Calculated properties

At the HISS level, the francium sodium tantalum oxide FrNa2TaO4 (I-42m) (remark: without LO-TO splitting) shows a maximum zone-center phonon frequency (no LO-TO splitting) of 869 cm^-1.
At the PBEsol level, WMoRu3Ir3 (Amm2) (remark: without LO-TO splitting) shows a maximum zone-center phonon frequency (no LO-TO splitting) of 250 cm^-1.
According to PET-MAD-S 1.6 (machine-learned potential), the hafnium tantalum gallium carbide HfTaGaC (P-3m1) ((11-20) biaxial strain, ε = -1%) (remark: without LO-TO splitting) has a maximum zone-center phonon frequency (no LO-TO splitting) of 614 cm^-1.
According to AM05, rock-salt ZnO (uniaxially strained by -0.5% along [001]) (remark: without LO-TO splitting) has a maximum zone-center phonon frequency (no LO-TO splitting) of 279 cm^-1. As measured, unstrained ZnO (P63mc) has a highest zone-centre phonon of 551.7 cm⁻¹ (single crystal, 10 K, inelastic neutron scattering).
At the r²SCAN level, Ga2AlNP2 (I-4m2) (+1.5% uniaxial strain along [001]) (remark: without LO-TO splitting) shows a maximum zone-center phonon frequency (no LO-TO splitting) of 530 cm^-1.
At the PBEsol level, Ga2InBSb3P (Cm) ((010) biaxial strain, ε = -1%) (remark: without LO-TO splitting) shows a maximum zone-center phonon frequency (no LO-TO splitting) of 592 cm^-1.
At the r²SCAN level, MnBaPF (P4/nmm) (remark: without LO-TO splitting) shows a maximum zone-center phonon frequency (no LO-TO splitting) of 295 cm^-1.
At the HSE06 level, AlGa2B3N2P4 (Cm) (remark: without LO-TO splitting) shows a maximum zone-center phonon frequency (no LO-TO splitting) of 943 cm^-1.
At the PBEsol level, ScNb2Mg intermetallic (P4/mmm) (remark: without LO-TO splitting) shows a maximum zone-center phonon frequency (no LO-TO splitting) of 327 cm^-1.
At the PET-OMAD-S (machine-learned potential) level, Ag5Sn intermetallic (R32) (under biaxial strain of +3.6% in the (10-10) plane, other dimensions fixed) (remark: without LO-TO splitting) shows a maximum zone-center phonon frequency (no LO-TO splitting) of 130 cm^-1.
At the HSE06 level, BaSrZn2Sn2 intermetallic (P-3m1) (remark: without LO-TO splitting) shows a maximum zone-center phonon frequency (no LO-TO splitting) of 181 cm^-1.
At the PET-OMAD-S (machine-learned potential) level, SnGe12Si3 (P3m1) (remark: without LO-TO splitting) shows a maximum zone-center phonon frequency (no LO-TO splitting) of 383 cm^-1.
According to r²SCAN, the scandium zirconium nitride ScZrN2 (P4/mmm) (uniaxially strained by -0.5% along [110]) (remark: without LO-TO splitting) has a maximum zone-center phonon frequency (no LO-TO splitting) of 514 cm^-1.
At the PBEsol level, AuPd2Sn intermetallic (I-4m2) (remark: without LO-TO splitting) shows a maximum zone-center phonon frequency (no LO-TO splitting) of 170 cm^-1.
According to HSE06, Al3InP3Sb (Pmm2) ((001) biaxial strain, ε = -3%) (remark: without LO-TO splitting) has a maximum zone-center phonon frequency (no LO-TO splitting) of 457 cm^-1.
At the r²SCAN level, the magnesium mercury zinc telluride Mg2HgZn2Te5 (R3m) (strained +4.5% in shear between [0001] and [11-20]) (remark: without LO-TO splitting) shows a maximum zone-center phonon frequency (no LO-TO splitting) of 283 cm^-1.
At the LDA level, HgCd2SeTe2 (Imm2) (remark: without LO-TO splitting) shows a maximum zone-center phonon frequency (no LO-TO splitting) of 178 cm^-1.
According to HSE06, Al2In2NSb3 (P3m1) (remark: without LO-TO splitting) has a maximum zone-center phonon frequency (no LO-TO splitting) of 523 cm^-1.
According to PBEsol, Ti6InGa intermetallic (P-6m2) (lattice fixed to that of Ti6InBi) (remark: without LO-TO splitting) has a maximum zone-center phonon frequency (no LO-TO splitting) of 255 cm^-1.
According to r²SCAN+D3(BJ), Hg2Te2Se3S (Cm) (under biaxial strain of +1.5% in the (001) plane, other dimensions fixed) (remark: without LO-TO splitting) has a maximum zone-center phonon frequency (no LO-TO splitting) of 305 cm^-1.
At the PET-OMAD-S (machine-learned potential) level, In4BSb5 (Imm2) ((001) biaxial strain, ε = -0.5%) (remark: without LO-TO splitting) shows a maximum zone-center phonon frequency (no LO-TO splitting) of 519 cm^-1.
According to r²SCAN+D3(BJ), Xe (P6_3/mmc) (pressure: 4.5 GPa) (remark: without LO-TO splitting) has a maximum zone-center phonon frequency (no LO-TO splitting) of 102 cm^-1.
At the rVV10 level, wolframite-type MoMgO4 (remark: without LO-TO splitting) shows a maximum zone-center phonon frequency (no LO-TO splitting) of 859 cm^-1.
At the HSE06 level, the sodium lithium rhodium hydride Na2LiRhH6 (P-3m1) (remark: without LO-TO splitting) shows a maximum zone-center phonon frequency (no LO-TO splitting) of 1934 cm^-1.
According to PBEsol, GaCuGe2O6 (R3) (remark: without LO-TO splitting) has a maximum zone-center phonon frequency (no LO-TO splitting) of 654 cm^-1.
According to PET-OMat-S (machine-learned potential), YPdP (P63/mmc) (remark: without LO-TO splitting) has a maximum zone-center phonon frequency (no LO-TO splitting) of 303 cm^-1.
At the HSE06 level, the platinum indium carbide Pt3InC (Pm-3m) (remark: without LO-TO splitting) shows a maximum zone-center phonon frequency (no LO-TO splitting) of 364 cm^-1.
According to PET-OMAD-S (machine-learned potential), stannite-type ZnCu2SiTe4 (uniaxially strained by -0.75% along [110]) (remark: without LO-TO splitting) has a maximum zone-center phonon frequency (no LO-TO splitting) of 344 cm^-1.
According to PET-OMat-S (machine-learned potential), the yttrium indium sulfide Y2InS (R-3m) (remark: without LO-TO splitting) has a maximum zone-center phonon frequency (no LO-TO splitting) of 286 cm^-1.
At the PBEsol level, the strontium rhodium phosphide SrRh2P2 (I4/mmm) (lattice fixed to that of BaRh2P2) (remark: without LO-TO splitting) shows a maximum zone-center phonon frequency (no LO-TO splitting) of 369 cm^-1.
According to PET-OMat-S (machine-learned potential), the zirconium molybdenum nitride ZrMoN (P31m) (remark: without LO-TO splitting) has a maximum zone-center phonon frequency (no LO-TO splitting) of 554 cm^-1.
According to PBEsol, LaCu2Al intermetallic (P6_3/mmc) (remark: without LO-TO splitting) has a maximum zone-center phonon frequency (no LO-TO splitting) of 327 cm^-1.